First-principles data

ordered MoS1.5Se0.5, isolated sheet by HSEsol -> calculated band gap 2.25 eV
Al2Ru3Cu (#164) by r2SCAN -> calculated band gap 0.00 eV
AlB5N3P3 (#8), -2.4% biaxial strain in the (001) plane, other dimensions held by GFN1-xTB (tight binding) -> calculated band gap 0.38 eV
WNi (#25), -1.5% biaxial strain in the (001) plane, other dimensions held by LDA -> calculated band gap 0.00 eV
trizirconium tetranitride (#227) by HSE06@PBE -> calculated band gap 1.76 eV; vs measured: Zr3N4 (cubic (c-Zr3N4), I-43d): band gap = 1.6 eV
yavapaiite-type BaGeP2O8 (C2/m), -3% uniaxial strain along [100] by PBE -> calculated band gap 4.42 eV
cubic CsSnCl3 (Pm-3m) by PBEsol+D3(BJ) -> calculated band gap 0.38 eV; vs measured: band gap = 2.83 eV (cubic perovskite, powder, 300 K, UV-visible diffuse reflectance)
ordered Sn0.75Si0.25O2 (#65), +2% biaxial strain in the (100) plane by BLYP -> calculated band gap 0.81 eV